Simulation summary

NdN (neodymium(III) nitride) (space group P63mc, hexagonal) by HSE06 (remark: 4f levels left out) → calculated band gap 2.26 eV
α-TeO2 (space group P41212) by HSE06+D3 → calculated band gap 4.24 eV [measured: optical gap = 3.75 eV (α)]
Ba2Sc2O4(CO3) (space group P-3m1, trigonal) by HSE06 → calculated band gap 4.44 eV
NaBa2CoN2 (space group P42/mnm, tetragonal) by HSE06 → calculated band gap 0.92 eV
TiSnF6 (space group Cc, monoclinic) by DD-r²SCANH with spin-orbit coupling → calculated band gap 6.07 eV
ZrMoC2 (space group R-3m, rhombohedral) by r2SCAN → calculated band gap 0.00 eV
Na2CuAsS4 (space group Pc, monoclinic) by r²SCAN+rVV10 → calculated band gap 1.41 eV
CuZn2GaS4 (space group I-4, tetragonal) by DD-r²SCANH with spin-orbit coupling → calculated band gap 2.79 eV
ordered Ga0.25Al0.75P (space group P-43m, cubic) by HSE06 → calculated band gap 2.31 eV
Cu6Ge2HI6Br (space group P3m1) by HSE06+D3 → calculated band gap 0.99 eV
Na3Li3As2 (space group P-3m1) by HSE06 → calculated band gap 1.29 eV
BiTa3O10 (space group Pmm2) by r²SCANh → calculated band gap 0.85 eV
SrYTi2O6 (space group Pc) by r²SCAN+U → calculated band gap 0.64 eV
cubic strontium manganese trioxide by HSE06 → calculated band gap 1.98 eV [measured: SrMnO3 (4H hexagonal perovskite, P63/mmc): band gap = 2.5 eV (film, UV-Vis transmission)]
Cs2RbGaOS2 (space group P21/c, monoclinic) by DD-r²SCANH with spin-orbit coupling → calculated band gap 4.86 eV
cuprite (red copper oxide) by DD-r²SCANH with spin-orbit coupling → calculated band gap 1.71 eV [measured: band gap = 2.0 eV (bulk)]
wurtzite indium monoarsenide by HSE06 → calculated band gap 0.47 eV [measured: InAs (wurtzite, P63mc): band gap = 0.48 eV (nanostructure, 10 K, polarized photocurrent spectroscopy)]
Ho6RuO12 (space group R-3, rhombohedral) by r2SCAN (remark: 4f levels left out) → calculated band gap 0.06 eV
Ba3Ag (space group Pnma, orthorhombic) by r2SCAN → calculated band gap 0.00 eV
Mo2O5 (space group Pmmn) by r²SCAN+U → calculated band gap 1.32 eV
NiRhBe6 (space group Fm-3m, cubic) by r2SCAN → calculated band gap 0.00 eV
Fe2OsTe6 (space group P-31m, trigonal) by HSE06 → calculated band gap 0.49 eV
Tl3TmF6 (space group P21/c, monoclinic) by HSE06 (remark: 4f levels left out) → calculated band gap 4.93 eV
SrFe2O4 (space group Pnma, orthorhombic) by HSE06 → calculated band gap 2.91 eV
Li4Mn2As3 (space group Imm2, orthorhombic) by r2SCAN → calculated band gap 0.00 eV
ScGeTaN4 (space group P41, tetragonal) by r2SCAN → calculated band gap 0.32 eV
MgB2Se4 (space group I-4, tetragonal) by DD-r²SCANH with spin-orbit coupling → calculated band gap 3.75 eV
BaSr3In6Ga2Ge15 (space group R3, rhombohedral) by r2SCAN → calculated band gap 0.68 eV
YB3O6 (yttrium metaborate) (space group Cc, monoclinic), non-spin-polarized by HSE06 → calculated band gap 6.98 eV
Cu3Ta7O19 (space group P63/m, hexagonal) by r²SCAN+U → calculated band gap 1.93 eV
GdY3O6 (space group Ia-3, cubic) by HSE06 → calculated band gap 5.49 eV
Ag6GeSi2O9 (space group P212121, orthorhombic) by HSE06 → calculated band gap 1.56 eV